We ran DFT-PBEsol on Mn$_{2}$GeSiAs$_{4}$ in I-4 (remark: not the ground state) and found that its net spin moment is 1.01 μB per atom. We ran HLE17 on PtCo$_{2}$Pd in P4mm and found that its net spin moment is 1.03 μB per atom. When MnAl$_{2}$ in P4/mmm (same cell size and shape as MnGa$_{2}$) is calculated with DFT-PBEsol, the net spin moment is 0.36 μB per atom. We ran r2SCAN+rVV10 on Co$_{2}$NiAl in P4/mmm and found that its net spin moment is 0.78 μB per atom. Experiment gives FePt (P4/mmm) a net moment of 1.7 μB/atom. When L10 FePt is calculated with DFT (LDA), the net spin moment is 1.58 μB per atom. We ran DFT-HSE06 on VO$_{3}$ in P6$_{3}$22 and found that its net spin moment is 0.25 μB per atom. When Ti$_{6}$Al$_{2}$C in Fm-3m is calculated with DFT-PBEsol, the net spin moment is 0.21 μB per atom. When Ba2SrRuO6 in I4/m is calculated with DFT-r2SCAN (remark: not the ground state), the net spin moment is 0.20 μB per atom. When VF$_{2}$Cl$_{2}$ in P2/c (at a pressure of 3 GPa) is calculated with LDA+U, the net spin moment is 0.20 μB per atom. We ran WC on MnCo$_{5}$Ni$_{2}$ in I4/mmm (same cell size and shape as MnCo$_{5}$Pt$_{2}$) and found that its net spin moment is 1.64 μB per atom. When Zr2FeIn in P4/mmm is calculated with PBEsol+SOC, the net spin moment is 0.16 μB per atom. When RuTiAl in I4mm is calculated with TM, the net spin moment is 0.26 μB per atom.